Calculated properties

Task: estimate the PET-OMat-S (machine-learned potential) result for CsRbTl2Cl6 in F-43m (remark: doubtful: the cell and its end members may not have kept one structure).
Answer: excess enthalpy over a mechanical mixture of Fm-3m CsTlCl3 and Fm-3m RbTlCl3 0.198 meV atom⁻¹

Q: What does r²SCAN give for a 2D sheet of Si5C3?
A: The EA is 3.31 eV.

Q: What does PET-OMAD-S (machine-learned potential) give for Ga_i^× in GaAl6PAs6 in Imm2 (pure-element reservoirs, 28-atom supercell)?
A: The formation energy is 2.27 eV.

Q: What does PBEsol give for CdZnSe2 in P3m1?
A: The atomic volume is 25.1 Å^3/atom.

Q: What does PET-OMat-S (machine-learned potential) give for Rb4MoSe4 in P-43m?
A: The heat of formation is -0.82 eV/atom.

Q: What does HSE06@PBE give for a 2D sheet of GaTe (gallium telluride) in R3m (1-layer slab)?
A: The VBM depth below vacuum is 5.66 eV.
When GaTe (C2/m) is measured, the ionisation energy is 4.95 eV.

Q: What does LDA give for Pb2ZrTiO6 (PZT 50/50) in P4/mmm?
A: The calculated electronic band gap is 2.19 eV.

Task: estimate the PBE result for NbW (0 1 0) in Cmmm (11.4 Å thick film).
Answer: vacuum work function 4.59 eV

Task: estimate the MACE-MPA-0+D3(BJ) (machine-learned potential) result for V_O^× (site 4 of 4) in Ti3GeO8 in P2/m (pure-element reservoirs, 48-atom supercell).
Answer: formation energy 4.16 eV

Task: estimate the PBE result for CsCl-type cobalt aluminide (1 1 0) (4.0 Å thick film).
Answer: vacuum work function 4.72 eV

Q: What does PBE give for ZrGeSi4N8 in P1?
A: The average nearest-neighbor distance around Zr (CN = 4) is 2.023 Å.

Task: estimate the r²SCAN result for Ga_Ti (site 2 of 2) in HfTi2VO8 in Cmm2 (sublattice concentration 1/4).
Answer: DOS within ~0.4 eV of EF 0.030 states/eV per atom, spin polarisation near the Fermi level 71.76 %, M_tot per cell 1 μB and maximum local spin moment 0.784 μB

Q: What does PET-OMAD-S (machine-learned potential) give for PdPtCd4MgZn in Fmm2?
A: The incompressibility is 99 GPa.

Task: estimate the PBE result for V_Sc^× in Sc2InN3 in Immm (pure-element reservoirs, 30-atom supercell).
Answer: formation energy 8.79 eV

Q: What does HSE06@PBE give for In2AlN3 (1 0 0) in Cmc21 (15.4 Å thick film)?
A: The EA is 4.25 eV.

Task: estimate the WC result for α-Ga2O3 in R-3c.
Answer: calculated minimum direct band gap 2.906 eV
As measured, Ga2O3 (R-3c) has a smallest direct gap of 5.32 eV (corundum).

Task: estimate the PBE result for Li3SbTe4 in P-43m.
Answer: a-axis lattice constant 6.829 Å

Task: estimate the PBE result for the (11-20) surface of SnSi3C4 in P3m1 (8.0 Å film).
Answer: EA 4.36 eV

Q: What does optB88-vdW give for Sb substituting for Te in alpha-GeTe in R3m (under +1% of biaxial strain in the (0001) plane, 1 in 16)?
A: The calculated widest band gap in the vicinity of the Fermi level is 0.313 eV and the calculated occupied-unoccupied gap is 0.000 eV.
As measured, undoped GeTe (R3m) has an optical gap of 0.5 eV.

Task: estimate the PBEsol+D3 result for Ga2AlAs3 in Cc.
Answer: me* 0.09 m_0

Q: What does PW91 give for hcp cadmium (0001) (13.2 Å thick film)?
A: The DOS within ~0.2 eV of EF is 0.225 states/eV per atom.

Task: estimate the PBEsol result for face-centered cubic cobalt.
Answer: DOS within ~0.4 eV of EF 1.159 states/eV per atom, spin polarisation near the Fermi level -58.88 % and maximum local spin moment 1.592 μB
Experimentally, Co (cubic close-packed (fcc), nanocrystalline, Fm-3m) has an ordered moment of 1.8 μB (film, 21.6 nm, for Co, 300 K, SQUID magnetometry).

Task: estimate the PBE0@PBE result for GeSi2N4 (0 1 0) in P21/m (7.4 Å thick film).
Answer: calculated electronic band gap 3.01 eV

Q: What does PBEsol give for Cd substituting for Ga in Al2InGa3Sb6 in P31m (1 in 9) (remark: doubtful)?
A: The energy of substitution is 0.47 eV.

Q: What does PET-OMat-S (machine-learned potential) give for orthorhombic nickel germanide?
A: The heat of formation is -0.29 eV/atom.

Task: estimate the LDA result for LiLaTiO4 (1 0 0) in P4/nmm (9.4 Å thick film).
Answer: VBM depth below vacuum 5.33 eV

Task: estimate the PBE result for a neutral O interstitial in alpha-TeO2 in P41212 (24-atom cell).
Answer: displacement d_max of the most displaced host atom 0.329 Å

Task: estimate the HSE06@PBE result for a sheet of 2H-SnS2 in P-3m1 (4 layers).
Answer: calculated electronic band gap 2.18 eV
Measurements on SnS2 (P-3m1) find a band gap of 2.27 eV (monolayer).

Task: estimate the MACE-MPA-0 (machine-learned potential) result for a neutral B interstitial in LiPt6Zn in P4/mmm (32-atom cell, from the pure elements).
Answer: formation energy 0.21 eV

Task: estimate the HSE03 result for TiNbO4 in F222.
Answer: calculated electronic band gap 0.00 eV

Task: estimate the revTPSS result for Y2O3 in P21/m.
Answer: calculated electronic band gap 2.86 eV
Experimentally, Y2O3 (bixbyite, Ia-3) has a band gap of 5.5 eV.

Q: What does PBEsol give for Ti4FeCo3 in Im-3m?
A: The crystallographic density Dx is 6.997 g cm⁻³, the mean distance to the closest neighbouring atom is 2.538 Å, the a-axis lattice constant is 5.861 Å, the average nearest-neighbor distance around Fe (CN = 8) is 2.538 Å and the average nearest-neighbor distance around Co (CN = 8) is 2.538 Å.